formula & symmetry & system & method & remark & result & measured \\
\hline
tetragonal ScAgCr2O8 & I-4m2 & neutral Cr vacancy defect (Vac_Cr) (site 1 of 2), 36-atom cell & r²SCAN & - & theoretical widest gap near the Fermi level 0.425 eV; theoretical gap between filled and empty levels 0.425 eV & - \\
tetragonal MgZnS2 & P-4m2 & - & AM05 & - & theoretical widest gap near the Fermi level 2.632 eV; theoretical gap between filled and empty levels 2.632 eV & - \\
triclinic PdSe6Br2 & P-1 & Te-on-Br substitution (Te_Br), 1 in 6 & HSE06+D3(BJ) & - & theoretical widest gap near the Fermi level 0.648 eV; theoretical gap between filled and empty levels 0.491 eV; net spin moment of the cell 1 μB; largest spin moment on one atom 0.326 μB & - \\
orthorhombic YAgSeTe & Cmm2 & neutral Ag on the Y site (Ag_Y) (next to 4 Se and 2 Te), 32-atom cell & r²SCAN & - & theoretical widest gap near the Fermi level 0.898 eV; theoretical gap between filled and empty levels 0.000 eV & - \\
Cu2InBS4 & I-4 & Sb substituting for S, 1 in 20 & HSE06 & - & theoretical widest gap near the Fermi level 0.989 eV; theoretical gap between filled and empty levels 0.767 eV; net spin moment of the cell 1 μB; largest spin moment on one atom 0.158 μB & - \\
high-pressure clinoenstatite (MgSiO3) & - & Sb-on-Si substitution (Sb_Si), 25% Sb & WC & - & theoretical widest gap near the Fermi level 2.350 eV; theoretical gap between filled and empty levels 0.017 eV & undoped MgSiO3 (enstatite, Pbca): band gap 8.8 eV (300 K, normal-incidence specular reflectance) \\
monoclinic LiO & C2/m & Na-on-Li substitution (Na_Li), 1 in 24 & RS-DDH & - & theoretical widest gap near the Fermi level 7.078 eV; theoretical gap between filled and empty levels 7.078 eV & undoped LiO (P63/mmc): optical gap 3.0 eV (powder, 295 K, UV/Vis diffuse reflectance) \\
tetragonal Li2VGeO5 & P4/nmm & - & HSE06 & doubtful & theoretical widest gap near the Fermi level 3.500 eV & - \\